| Formula | Space group | Case | Theory | Remark | Result | expt. |
|---|---|---|---|---|---|---|
| TiGeSi | Cmcm | (010) surface, slab: large | DFT (r2SCAN) | - | Ead of H using r²SCAN -0.01 eV | - |
| SnBaS2 | P2_1/c | - | HSE06+D3 | - | calculated minimum direct band gap 2.22 eV; bandgap calculated with spin–orbit coupling (SOC) 2.08 eV; volumetric mass density 4.70 g/cm3; E_hull (compound itself excluded from the hull) 88 meV atom⁻¹ | band gap 2.4 eV (monoclinic), density 4.6298 g/cm³ (monoclinic, from X-ray cell) |
| ordered Mg0.5Zn0.5Pd | I4/mmm | - | DFT (r2SCAN) | - | volumetric mass density 8.56 g/cm3; E_hull (compound itself excluded from the hull) -6 meV atom⁻¹; cohesive energy (E_coh) 3.51 eV/atom; electronic DOS g(EF) 0.21 per eV per atom | - |
| chalcopyrite copper indium disulfide | I-42d | - | DFT (r2SCAN) | - | hydrogenic donor ionization energy ED 7.7 meV; orbit radius of a donor electron in the hydrogenic model 77.1 angstrom; static relative permittivity εr screening a point charge 12.1 | - |
| YGd3BaSi3O13 | P6_3 | - | r²SCAN+U, at the excited state's structure | - | depth of the Ce³⁺ 5d level below the conduction band minimum 0.72 eV | - |
| AlSr2HF6 | Pnma | - | r²SCAN+rVV10 | - | B0 64 GPa | - |
| Bi17GdTe17Se18S | Cm | - | r²SCAN+rVV10 | the magnetic order is undecided | net spin moment 0.13 μ_B/atom | - |
| Pd3Lu4 (112) | I4/mmm | - | r²SCAN+rVV10 | - | WF 3.31 eV | - |
| VO10N3 | P2_1/c | - | r²SCAN+rVV10 | - | volumetric mass density 2.45 g/cm3; E_hull (compound itself excluded from the hull) -28 meV atom⁻¹; cohesive energy (E_coh) 4.23 eV/atom | - |
| ramsdellite-type titania | - | - | revTPSS | - | calculated minimum direct band gap 2.78 eV | TiO2 (anatase, I41/amd): smallest direct gap 3.5 eV |
| Hg2Au (10-13) | P6_3/mmc | - | r²SCAN+rVV10 | perhaps lowered by a distortion | E_surf 0.44 J/m^2 | - |
| Sn2ClF5 | P1 | - | r²SCAN+rVV10 | - | B0 23 GPa | - |
| AlCuGeSiP4 | Pc | - | hybrid DFT (HSE06) | - | calculated electronic band gap 1.32 eV | - |
| Ga2BeO4 | Cc | - | hybrid DFT (HSE06) | - | calculated electronic band gap 4.94 eV | - |
| Ir2Ru5V | Amm2 | - | DFT (r2SCAN) | - | net spin moment 0.00 μ_B/atom | - |
| Os2VSc (331) | Fm-3m | - | DFT (r2SCAN) | - | E_surf 2.87 J/m^2 | - |
| HfTaNbC3 | Imm2 | - | DFT (r2SCAN) | - | G-modulus 218 GPa; modulus of elasticity 526 GPa | - |
| caesium hexafluorosilicate (Cs2SiF6) | Fm-3m | (551) surface | DFT (r2SCAN) | - | E_surf 0.18 J/m^2 | - |
| chalcopyrite silver aluminum diselenide | - | beryllium dopant on an aluminum site | derived from HSE06, and from the study of a defect (r²SCAN, against HSE06's band edges, with one trapped carrier's self-interaction removed) | - | energy separation between the dopant's acceptor level and the closer band edge 0.40 eV | - |
| Lu4Ba3O9 | R32 | - | hybrid DFT (HSE06) | - | calculated minimum direct band gap 4.70 eV | Lu4Ba3O9 (R3): band gap 5.64 eV (powder, diffuse reflectance) |
| TaSeBr | C2/m | - | vdW-DF-cx | - | V/N 23.0 Å³/atom | - |
| HgCu2GeTe2Se2 | C2 | interstitial hydrogen atom | the study of a defect (r²SCAN+rVV10, against HSE06's band edges) | - | defect formation energy at mid-gap under the most favorable growth conditions 1.51 eV | - |
| Y8Ir | P-3m1 | - | DFT (r2SCAN) | - | formation energy per atom -0.14 eV/atom | - |
| Ga2RhNiTh | P4/nmm | - | DFT (r2SCAN) | - | B0 141 GPa | - |